InY₆Li in No. 187
functional: vdW-DF2
elastic constant C33: 63.70 GPa
elastic constant C44: 18.09 GPa

α-GeTe in R3m
functional: DFT-PBE
elastic constant C33: 36.66 GPa
elastic constant C44: 26.03 GPa
Poisson's ratio νH in the Hill approximation: 0.206
speed of sound (longitudinal, polycrystalline): 3.313 km s⁻¹
transverse acoustic velocity vT in polycrystalline form: 2.017 km s⁻¹
ΘD (elastic): 218.1 K
measured: Poisson's ratio = 0.25 (rhombohedral, ceramic, 300 K, derived from ultrasonic sound velocities), longitudinal speed of sound = 3.3 km/s (polycrystal, resonant ultrasound spectroscopy), transverse speed of sound = 1.74 km/s (polycrystal, 300 K, resonant ultrasound), Debye temperature = 166 K (calorimetric, low-temperature limit)